DFT results

LDA gives ZnGaAsS in R3m (+2.25% biaxial strain in the (0001) plane, other dimensions held) a calculated E_gap of 0.8 eV. PBEsol on HSE06 bands + SOC predicts that zinc germanium nitride in R-3m (remark: doubtful) has an electron mobility averaged over all directions at 300 K of 209.9 cm²/Vs, a basal-plane electron mobility at 300 K of 222.4 cm²/Vs, an electron mobility parallel to c at 300 K of 184.9 cm²/Vs, a mean μ_e in the strained plane at 300 K of 203.7 cm²/Vs, an out-of-plane component of the electron mobility μ_n under in-plane strain (300 K) of 222.4 cm²/Vs and a hole mobility μ_h at 300 K (averaged over directions) of 65.74 cm²/Vs. Measurements on ZnGeN2 (alloy, P63mc) find an electron mobility of 17 cm²/(V s) (film, 295 K, Hall mobility, Hall effect). Measurements on ZnGeN2 (phase not stated) find an electron mobility of 17 cm²/(V s) (highest obtained, unintentionally n-type, defective film on sapphire).